DFT results

Calculations on Zn2SeTe (P-6m2) with MACE-MPA-0 (machine-learned potential) yield a ΔH_f of -0.3 eV atom⁻¹.
With PBEsol, we obtain for HfZr2TaO8 (P-4m2) a ΔH_f of -3.3 eV atom⁻¹.
Calculations on Mn2PtPd2Ni3 (Pmm2) with PET-OMat-S (machine-learned potential) yield a ΔH_f of -0.2 eV atom⁻¹.
With r2SCAN, we obtain for rhombohedral CsLiNb2O6 (R3) (remark: doubtful: it includes the strain energy of another functional's geometry) a ΔH_f of -2.8 eV atom⁻¹.
With rev-vdW-DF2, we obtain for hexagonal IInPSc (P-6m2) a ΔH_f of -0.7 eV atom⁻¹.
Calculations on rhombohedral CPbSnTa (R3m) with PET-MAD-S 1.6 (machine-learned potential) (remark: doubtful: it includes the strain energy of another functional's geometry) yield a ΔH_f of 0.3 eV atom⁻¹.
Calculations on wurtzite HgTe (started as Cmc21) with MACE-MPA-0 (machine-learned potential) yield a ΔH_f of -0.2 eV atom⁻¹. As measured, HgTe (F-43m) has a formation enthalpy of -33.9 kJ/mol (298 K).
With r2SCAN+SOC, we obtain for trigonal C2Ge3Si (P3m1) (remark: doubtful: it includes the strain energy of another functional's geometry) a ΔH_f of 0.4 eV atom⁻¹.
Calculations on ZrTaSi2 (Pmmn) with PET-OMAD-S (machine-learned potential) yield a ΔH_f of -0.5 eV atom⁻¹.
Calculations on PrLa4Co10P10 (I4/mmm) with PBE yield a ΔH_f of -1.0 eV atom⁻¹.
Calculations on tetragonal S5SbTa (I4mm) with PBE yield a ΔH_f of -0.2 eV atom⁻¹.
Calculations on trigonal Mg4Se3Te (P3m1) with PET-MAD-S 1.6 (machine-learned potential) yield a ΔH_f of -1.4 eV atom⁻¹.
Calculations on monoclinic MgO2Zn (Cm) with PBEsol yield a ΔH_f of -2.1 eV atom⁻¹.
With LDA, we obtain for a nanosheet of ClScTe a ΔH_f of -1.4 eV atom⁻¹.
With PW91, we obtain for a nanosheet of PtS6TiZr a ΔH_f of -1.1 eV atom⁻¹.
With PBEsol, we obtain for cubic FeLa2S6Ti (Fm-3m) a ΔH_f of -1.4 eV atom⁻¹.
Calculations on tetragonal O6SnSr2Zr (P4/mmm) with LDA yield a ΔH_f of -3.1 eV atom⁻¹.
With PET-MAD-S 1.6 (machine-learned potential), we obtain for trigonal Mo2N3W (P-3m1) a ΔH_f of -0.4 eV atom⁻¹.
Calculations on cubic CoPt (Pm-3m) with SevenNet-l3i5 (machine-learned potential) yield a ΔH_f of 0.0 eV atom⁻¹. In experiments on CoPt (P4/mmm), the formation enthalpy is -25 kJ/mol (thermochemical compilation).
With optB88-vdW, we obtain for orthorhombic Si2Sr (Pnma) (remark: doubtful: it includes the strain energy of another functional's geometry) a ΔH_f of -0.4 eV atom⁻¹. Experiment gives Si2Sr (I41/amd) a formation enthalpy of -0.4177 eV/atom (298 K, Knudsen effusion mass spectrometry and weight loss).
Calculations on TaAgCo2 (P4/mmm) with PBEsol yield a ΔH_f of 0.0 eV atom⁻¹.
Calculations on orthorhombic KNb2O6Sc (Amm2) with PBE yield a ΔH_f of -2.6 eV atom⁻¹.
Calculations on a nanosheet of CdS3Si with LDA yield a ΔH_f of -0.4 eV atom⁻¹.
With PET-OMat-S (machine-learned potential), we obtain for hexagonal Ni2Si (P-62m) a ΔH_f of -0.5 eV atom⁻¹. Measurements on Ni2Si (Pnma) find a formation enthalpy of -140.7 kJ/mol (298 K).